Computed values

- orthorhombic In2IrSr (001) surface (No. 63): DFT-r2SCAN work function φ 3.81 eV
- NdGeH (Cmcm): DFT-HSE06 (remark: 4f levels left out) calculated energy gap 0.00 eV
- tetragonal Hg4Te3Se (No. 115): r2SCAN+rVV10 magnetization M 0.00 Bohr magnetons per atom
- stannite CdCu2SiTe4 (No. 121): DD-RSH-CAM with spin-orbit coupling calculated energy gap 1.31 eV
- trigonal potassium scandium molybdate (No. 164): r2SCAN with the gap of HSE06, with independent particles extinction coefficient k of the film at 532 nm 0.00, Re(ñ) of the film at 532 nm 1.91
- cubic ZrSr6O8 (No. 225): DFT-r2SCAN crystallographic density Dx 4.74 g/cm3, E_hull (compound itself excluded from the hull) 19 meV per atom, cohesive energy per atom 5.77 eV per atom
- cubic Ti8ON7 (No. 225): DFT-r2SCAN ΔEf -2.05 eV per atom
- tetragonal CdCu2SiSe4 (No. 121): DFT-r2SCAN modulus of rigidity 26 GPa, Young's modulus E 69 GPa
- cubic PdAsTe (No. 198): the Boltzmann equation for a metal (r2SCAN, scaled by Ziman's formula, with PBEsol's spin-orbit correction) phonon-limited resistivity at 77 K from the Ziman formula (r2SCAN, including any spin-orbit correction) 5.42 μΩ cm
- RaAl(BO3)F2 (P-62c): Boltzmann equation in r2SCAN wave-like tunneling fraction of the lattice thermal conductivity at room temperature calculated with r2SCAN 5.72 %, κL,max/κL,min at room temperature (r2SCAN, BTE) 1.32, lattice contribution to the thermal conductivity along the least conducting axis at room temperature, calculated by solving the BTE with the r²SCAN functional 2.67 W/(m·K), mean relative phonon linewidth at room temperature (r2SCAN) 2.6 %, lattice thermal conductivity (κxx + κyy + κzz)/3 at room temperature (r2SCAN, BTE) 3.23 W/(m·K)
- orthorhombic TaGe (110) surface (No. 62): DFT-r2SCAN work function φ 4.54 eV
- Ba3Co2O9 (R-3c): DFT-HSE06 calculated energy gap 1.83 eV
- rhombohedral CuCo8Hf3 (11-26) surface (No. 160): DFT-r2SCAN γ_surf 2.45 J/m²
- orthorhombic Sn4Sc5 (No. 64): DFT-r2SCAN crystallographic density Dx 5.37 g/cm3, E_hull (compound itself excluded from the hull) 4 meV per atom, cohesive energy per atom 4.41 eV per atom, DOS at EF 0.37 per eV per atom
- Cu3VSe4 (P-43m): Boltzmann equation in r2SCAN+rVV10 fractional contribution of intermode tunnelling to κph at room temperature from the phonon Boltzmann equation in r2SCAN 0.89 %, κL,max/κL,min at room temperature (r2SCAN, BTE) 1.00, lattice contribution to the thermal conductivity along the least conducting axis at room temperature, calculated by solving the BTE with the r²SCAN functional 7.80 W/(m·K), average phonon linewidth-to-frequency ratio at room temperature from the Boltzmann transport equation with r2SCAN 1.25 %, lattice thermal conductivity (κxx + κyy + κzz)/3 at room temperature (r2SCAN, BTE) 7.80 W/(m·K); vs measured: thermal conductivity 7.07 W/(m K) (polycrystal, 99% dense, 323 K, less the electrons' part, laser flash with Dulong-Petit heat capacity)
- rhombohedral HgNd4S2 (No. 166): DFT-r2SCAN incompressibility 59 GPa